Computed values

formula  symmetry  system  functional  theoretical bandgap energy [eV]  experiment
WMo3S8  Pmm2  +2% biaxial strain in the (010) plane  HSE06@PBE  1.07  -
SrAl₂NbO₆  P3̄m1  -  PBE  0.00  -
Al₂PSb  Ima2  -  PBEsol  0.19  -
Al6Se7  P21/m  -1% biaxial strain in the (100) plane  PBE  0.00  -
bismuth(III) telluride  R3̄m  +0.5% (0001) biaxial strain  LDA (VWN)  0.15  unstrained Bi2Te3 (rhombohedral tetradymite, R-3m): band gap 0.15 eV (spectroscopy)
HZO  R3̄m  at a pressure of 4.5 GPa  HSE06@PBE  5.52  -
ZnSc2SiO6  I4/m  -  HSE06+D3(BJ)  3.80  -
HfSnSe₂Te₂  P3m1  at the lattice parameters of HfPtSe₂Te₂  r²SCAN+rVV10  0.00  -
Na₈InHg₃Pb₄  P6̄m2  biaxially strained by +3% in the (0001) plane, cell otherwise fixed  PBE  0.00  -
ScGa₃N₄  P6̄m2  at a pressure of 4.5 GPa  GW (G0W0@PBE)  1.92  -
W₂Ta₂Se₇Te  Pm  -  PBE+D3(BJ)  0.00  -
LaAlH₆  R3̄m  -  PBEsol  2.35  -
Ti4Al2CN  P-3m1  -3.6% biaxial strain in the (10-10) plane  revPBE  0.00  -
cadmoselite (cadmium selenide)  -  -  LDA  0.47  band gap 1.8 eV (0 K)
Ga₈As₇P  P3m1  biaxially strained by -2.4% in the (0001) plane, cell otherwise fixed  PBE+D3  0.78  -
tetragonal strontium stannate  I4/mcm  at a pressure of 7.5 GPa  PBE  2.04  SrSnO3 (perovskite, Pnma) at ambient pressure: optical gap 4.06 eV